First-principles data

Within DFT-HSE06, a neutral Cr-on-Sb antisite (Cr_Sb) in CrSb3S8 (R-3m, No. 166) (24-atom cell) is found to have a density of states within about 0.4 eV of the Fermi level of 0.146 states/eV per atom, a spin polarisation near the Fermi level of -29.89 %, a net spin moment of the cell of 7.563 μB and a largest spin moment on one atom of 2.976 μB. Within r2SCAN+D3(BJ), a (11-20)-oriented surface of 2H-CuYO2 (P6_3/mmc, No. 194) (5.3 Å film) is found to have a calculated smallest direct gap of 1.992 eV. Within DFT-PBEsol, a neutral vacant Ge site (Va_Ge) in Rh4FeMg2Ge (P4/mmm, No. 123) (32-atom cell, from the pure elements) is found to have a defect formation energy of 4.13 eV. Within WC, a (100)-oriented surface of HgAg2SiSe4 (I-42m, No. 121) (5.8 Å film) is found to have an electron affinity of 4.22 eV. ScBiSb2Te6 (R3m) was studied in rVV10, where its calculated widest gap near the Fermi level equals 0.392 eV and its calculated gap between filled and empty levels equals 0.392 eV. Within DFT-PBEsol, a (10-10)-oriented surface of Pd6Sb2P (P-62m, No. 189) (6.0 Å film) is found to have a work function of 4.65 eV. Within DFT-r2SCAN, ZnCuTi6 (P4/mmm, No. 123) is found to have a density of states within about 0.4 eV of the Fermi level of 1.260 states/eV per atom. An I dopant on a Te site (I_Te) (site 2 of 4) in TiHfTe4 (P-3m1, No. 164) (1 in 24) was studied in mBEEF, where its density of states within about 0.4 eV of the Fermi level equals 0.423 states/eV per atom. Within DFT-r2SCAN, BaSrNiH4 (Cmcm) (remark: doubtful) is found to have a hole mass (harmonic mean over directions) of 1.021 m_e. B substituting for Ni in NiAl2O4 (I41/amd) (1 in 4) was studied in DFT-PBEsol, where its lattice constant a equals 5.596 Å, its lattice constant c equals 8.061 Å, its mean distance from the doped site to its 4 nearest neighbours equals 1.579 Å and its change in volume per atom equals -3.902 %. Within PBEsol+DMFT, MnCsCl3 (Pm-3m, No. 221) is found to have a largest lasting moment of a d shell in the paramagnet of 4.864 μB and a largest instantaneous moment of a d shell of 4.877 μB. Within DFT-HSE06, a (11-20)-oriented surface of B8 AlP (8.9 Å film) is found to have a work function of 5.76 eV. A (001)-oriented surface of cryolite-type ScNa3F6 (4.1 Å film) was studied in DFT (LDA), where its electron affinity equals 1.05 eV. A neutral W-on-Ti antisite in Ti2WCu (P4/mmm) (32-atom cell, from the pure elements) was studied in DFT-r2SCAN, where its defect formation energy equals 0.50 eV. Within r2SCANh, pyrite-type ZnO2 is found to have a calculated widest gap near the Fermi level of 4.037 eV and a calculated gap between filled and empty levels of 4.037 eV. Experimentally, ZnO2 (Pa-3) has a band gap of 4.6 eV (nanostructure, optical absorption). Within optB88-vdW, InLa7 (Fm-3m, No. 225) is found to have a density of states within about 0.4 eV of the Fermi level of 1.512 states/eV per atom.